ZnSrOTe (Cmcm) by DFT (PBE) -> electron effective mass 0.18 electron masses
Nb$_5$C$_2$N$_3$ (Immm), -2.4% equibiaxial strain in (001) by PET-OMAD-S (machine-learned potential) -> volume 10 Å³ per atom
rutile SnO2 (P42/mnm) by HSE03 -> calculated smallest direct gap 2.496 eV; vs measured: band gap 3.6 eV (bulk)
TiGeO$_4$ (Cmmm), keeping the SnGeO$_4$ lattice by PET-OMat-S+D3(BJ) (machine-learned potential) -> shear modulus (Hill average) 97.89 GPa, Young's modulus (Hill average) 238.1 GPa, Poisson's ratio (Hill average) 0.216, longitudinal speed of sound in a polycrystal 7.624 km/s, transverse speed of sound in a polycrystal 4.589 km/s, elastic Debye temperature 679.7 K
tellurium(I) iodide (Aea2) by rev-vdW-DF2 -> volume 37 Å³ per atom; vs measured: TeI (P-1): volume 38.41 Å³/atom (diffraction)
Ge3TiO8 (Cmmm) by SevenNet-0 (machine-learned potential) (remark: doubtful: it relaxed to a cell whose proportions differ from the given one's by over 8%) -> volume 11 Å³ per atom
ZrHf$_3$S$_6$Se$_2$ (Pm), +4.5% (001) biaxial strain, out-of-plane dimension fixed by DFT (LDA) -> hole mass (harmonic mean over directions) 0.603 m_e, energy relative to the unstrained cell 44.32 meV/atom, mean in-plane stress, positive in tension 6.812 GPa
Zn$_3$Cd$_2$O$_5$ (R3m) by DFT (LDA) -> volume 13 Å³ per atom
NbW3S3Se5 (Pm) by GFN1-xTB (tight binding) -> volume 18 Å³ per atom
goethite (HFeO$_2$) by DFT (PBE) (remark: not the ground state; doubtful) -> density of states within about 0.4 eV of the Fermi level 0.743 states/eV per atom, spin polarisation near the Fermi level -25.28 %
Pd$_6$FeMn (P4/mmm), -1.5% equibiaxial strain in (001) by DFT (PBEsol) -> volume 14 Å³ per atom
NbMoN2 (Cm) by DFT (PBEsol) -> shortest distance from Nb to its first shell of neighbours 2.172 Å, longest distance from Nb to its first shell of neighbours 2.227 Å
VCu$_2$Ba$_2$O$_5$ (Cmmm) by PBE+U -> lattice constant a 4.161 Å, lattice constant b 19.28 Å, lattice constant c 3.952 Å
Mo$_2$SSe$_2$Te (P3m1) by MACE-MPA-0+D3(BJ) (machine-learned potential) -> volume 21 Å³ per atom
CaPbTi2O6 (I4mm) by DFT (PBE) -> volume 13 Å³ per atom
Mo$_2$W$_2$SeTe$_7$ (P3m1), -3% equibiaxial strain in (0001) by rev-vdW-DF2 -> calculated smallest direct gap 0.825 eV
Al$_2$YLaO$_6$ (R32), [0001] axis strained uniaxially by -1% by TPSS -> calculated band gap 4.7 eV
CdNiO2 (P3m1) by MACE-MPA-0 (machine-learned potential) (remark: doubtful: it relaxed to a cell whose proportions differ from the given one's by over 8%) -> shear modulus (Hill average) 17.56 GPa, Young's modulus (Hill average) 49.65 GPa, elastic constant C11 123.6 GPa, elastic constant C12 77.59 GPa, elastic constant C13 84.86 GPa, elastic constant C33 125.1 GPa
As$_2$STe$_2$, atomically thin sheet, keeping the Sb$_2$STe$_2$ lattice by DFT (PBE) -> mean distance to the nearest neighbour 2.816 Å, height between the outermost atoms 6.327 Å, mean distance from the As site to its first shell of neighbours 2.852 Å
AlB3As4 (Imm2), at 1.5 GPa by r²SCAN+D3(BJ) -> volume 15 Å³ per atom
zirconium orthogermanate (P$\bar{4}$2$_1$m) by PBE+U -> electron effective mass 0.76 electron masses
open-framework elemental silicon (Si24) (Cmcm) by DFT (PBE) -> hole mass (harmonic mean over directions) 0.298 m_e; vs measured: Si (Fd-3m): hole mass 0.537 m_e
3R-MoSSe (R3m), -3% equibiaxial strain in (0001) by PBE+D3(BJ) -> strain normal to the (0001) plane 1.747 %
Nb$_5$C$_6$ (P6$_3$/mcm), keeping the Nb$_5$N$_6$ lattice by DFT (LDA) -> calculated band gap 0.0 eV